Simulation summary

ordered Al0.125In0.125Ga0.75As (space group #121) by DFT (LDA) → theoretical VBM–CBM gap 0.53 eV
ScAg3C (space group Pm-3m) by DFT-PBEsol → compression modulus 133 GPa
PdNi5Al6 (space group #12) by SCAN → density of states N(E) averaged over approximately EF ± 0.4 eV 0.396 states/eV per atom
Rb7VAs4 (space group #31) by DFT-PBE → cell length a 10.73 Å, unit-cell parameter b 9.540 Å, lattice parameter c 8.737 Å
inverse perovskite Ca3PbO, at 3 gigapascals by DFT-PBEsol (remark: without LO-TO splitting) → highest Γ-point phonon frequency 321 cm⁻¹
SrRuPt (space group Imma) by SevenNet-0 (machine-learned potential) → lowest ω_opt(Γ) (< 0 if imaginary) -162.3 cm⁻¹
trigonal Te, biaxial ε∥ = -1%, (0001) plane by DFT-PBE → cell length a 4.470 Å, lattice parameter c 5.993 Å, D_calc 6.130 g/cm3, mean distance to the closest neighbouring atom 2.898 Å, shortest bond length from Te to its first coordination sphere 2.898 Å, distance from Te to its farthest first-shell neighbor 2.898 Å [experimental value: unstrained Te (P3221): a = 4.456, c = 5.928 Å (293 K, selected value from a critical compilation); unstrained Te (hexagonal-rhombohedral, metallic, P3121): density = 6.24 g/cm³]
rock salt GeC by DFT-PBEsol → density of states N(E) averaged over approximately EF ± 0.2 eV 0.421 states/eV per atom, Fermi-surface average of vF 7.005 10⁵ m/s, total-energy difference E − E_R3m 791.3 meV per atom
antifluorite Li2Te, at 1.5 gigapascals by DFT-r2SCAN → effective mass of electrons 0.34 m₀
FeCoCu (space group #156) by DFT-r2SCAN (remark: doubtful: it includes the strain energy of another functional's geometry) → formation energy 0.15 eV per atom
CsLuS2O8 (space group #12) by DFT-PBE → lowest ω_opt(Γ) (< 0 if imaginary) -53.31 cm⁻¹, mean clamped-ion dielectric constant 2.360, n_avg (long-wavelength limit, mean over directions) 1.536
KLaHf2O6 (space group #123) by MACE-MPA-0 (machine-learned potential) → elastic tensor component C44 76.81 GPa, ν (Hill average) 0.279, isotropic aggregate VP 6.248 km s⁻¹, aggregate shear-wave velocity VS 3.460 km s⁻¹, θD^el 476.0 K
Co2Al5 (space group C2/m), +2.4% biaxial strain in the (100) plane by PET-OMAD-S (machine-learned potential) → cell volume per atom 13.7 Å3/atom [experimental value: unstrained Co2Al5 (P63/mmc): volume = 13.67 Å³/atom (diffraction)]
MnFe2Pd3Ni6 (space group #6), uniaxial [001] strain of -1.5% by DFT-PBEsol → cell length a 5.128 Å, unit-cell parameter b 3.648 Å, lattice parameter c 7.974 Å, D_calc 9.794 g/cm3, mean distance to the closest neighbouring atom 2.473 Å, shortest bond length from Pd to its first coordination sphere 2.495 Å
face-centered cubic Pt, at 16 gigapascals by DFT-PBEsol → density of states N(E) averaged over approximately EF ± 0.2 eV 1.656 states/eV per atom, Fermi-surface average of vF 4.636 10⁵ m/s
GeSi2O6 (space group #21) by r2SCANh → theoretical direct band gap 5.960 eV
HfSn2GeO8 (space group #6) by DFT-PBEsol → formation energy -2.09 eV per atom
KAu2Br3 (space group #63) by PET-OMAD-S (machine-learned potential) → cell volume per atom 34.0 Å3/atom
ordered InP0.4As0.4Sb0.2 (space group #44), biaxial ε∥ = +1.5%, (001) plane by DFT (LDA) → cell volume per atom 27.9 Å3/atom
HfO2 (space group P42/nmc), +1% uniaxial strain along [001], other dimensions held by HSE06@PBE → theoretical direct band gap 6.555 eV [experimental value: unstrained HfO2 (monoclinic, P21/c): smallest direct gap = 5.61 eV (powder, 300 K, diffuse reflectance)]
CoNi2Cu (space group #160), uniaxial [11-20] strain of +2.4% by DFT-PBE → cell length a 2.494 Å, lattice parameter c 24.63 Å, D_calc 8.863 g/cm3, mean distance to the closest neighbouring atom 2.475 Å, shortest bond length from Ni to its first coordination sphere 2.456 Å, distance from Ni to its farthest first-shell neighbor 2.557 Å
LuAl3O6 (space group #146), using the GaAl3O6 cell parameters by DFT-PBEsol → effective mass of electrons 0.45 m₀
YAuOTe (space group P3m1) by LAK (remark: doubtful: it includes the strain energy of another functional's geometry) → formation energy -1.46 eV per atom
GaAl2N3 (space group #8), biaxial ε∥ = -1.5%, (010) plane by HSE06@PBE → theoretical direct band gap 4.824 eV [experimental value: GaAl2N3 (alloy, P63mc): band gap = 4.87 eV (film, optical transmittance and reflectance)]